compound	space group	case	functional	result	lab value
N	#194	-	r²SCAN+D3(BJ)	computed smallest direct gap 7.471 eV	N2 (Pa-3): optical gap = 8.5 eV (film, 6 K, VUV absorption)
Sc4C2SbAs	#187	+1% biaxial strain in (11-20), no Poisson relaxation	DFT (PBEsol)	DOS near E_F (about ±0.2 eV) 0.300 states/eV per atom; E_strain 2.565 meV per atom; average in-plane stress (tensile positive) 2.521 GPa	-
ScCrO4	I41/amd	started as I41/amd	DFT (PBEsol)	DOS near E_F (about ±0.4 eV) 0.407 states/eV per atom; spin polarisation of the electronic states near the Fermi level 89.26 %	-
CoNi3 intermetallic	#187	ε_biax = +0.5% in the (0001) plane	r2SCAN meta-GGA	out-of-plane strain normal to (0001) -0.304 %	-